Computed values

r2SCAN gives Mo<sub>5</sub>NbTi (space group Fmm2, #42) a mean atomic volume of 16.1 Å³ per atom.
r2SCAN predicts that Ru<sub>2</sub>La<sub>3</sub>Ge<sub>3</sub> (space group C2/m, #12) has an a-axis length of 16.32 Å, a cell length b of 4.497 Å, a length of lattice vector c of 5.254 Å, a density of 7.348 g/cm^3, an average nearest-neighbor distance of 2.718 Å and a conventional unit-cell parameter β of 101.2 degrees.
r2SCAN gives zinc blende Si<sub>0.5</sub>Ge<sub>0.5</sub> (uniaxial strain ∥ [001]: -2.4%) an E(ε) − E(0) of 4.635 meV/atom and a uniaxial tensile stress (negative in compression) of -2.852 GPa.
r2SCAN+SOC gives Ag4SbBi (space group F-43m) a ΔH<sub>f</sub> of 0.16 eV/atom.
LDA predicts that Al<sub>4</sub>InBAs<sub>6</sub> (space group Cm, #8) (remark: doubtful: the gap is so narrow that the bands may be inverted) has an electron effective mass m* of 0.14 mₑ.
Measurements on TiO2 (P42/mnm) find a volume of 10.40 Å³/atom (diffraction). MS1 gives rutile titania (space group P4<sub>2</sub>/mnm, #136) a mean atomic volume of 10.6 Å³ per atom.
Experimentally, KMnCl3 (orthorhombic, Pnma) at ambient pressure has an ordered moment of 3.78 μB (for Mn, 1.4 K). r2SCAN predicts that potassium manganese chloride (KMnCl<sub>3</sub>) (space group Pm-3m, #221) (at a pressure of 4 GPa) has a hole effective mass (harmonic mean over directions) of 1.131 mₑ and a largest local magnetic moment (spin contribution) of 4.387 μB.
r2SCAN gives GaZnAg<sub>6</sub> (space group P-6m2, #187) (at a pressure of 9 GPa) a mean atomic volume of 15.5 Å³ per atom.
evGW0@r2SCAN predicts that C<sub>12</sub>H<sub>6</sub>N<sub>2</sub>O<sub>2</sub>S<sub>2</sub> (space group P2<sub>1</sub>/c, #14) has a computed E<sub>g</sub> of 2.70 eV.
PBEsol predicts that Sr<sub>2</sub>SiGeH<sub>12</sub> (space group R-3m, #166) ((0001) plane strained biaxially by -1.2%) (remark: doubtful) has a hole effective mass (harmonic mean over directions) of 0.634 mₑ.
SG4 gives ordered Mg<sub>0.25</sub>Hg<sub>0.75</sub>Se (space group C2/m, #12) a computed E<sub>g</sub> of 0.00 eV.
PBEsol predicts that magnesium gallate (MgGa<sub>2</sub>O<sub>4</sub>) (space group Pnma, #62) (shear strain of +2.25% between the [100] and [010] directions) has a hole effective mass (harmonic mean over directions) of 3.028 mₑ, an E(ε) − E(0) of 0.830 meV/atom and a shear stress σ<sub>s</sub> of 1.247 GPa.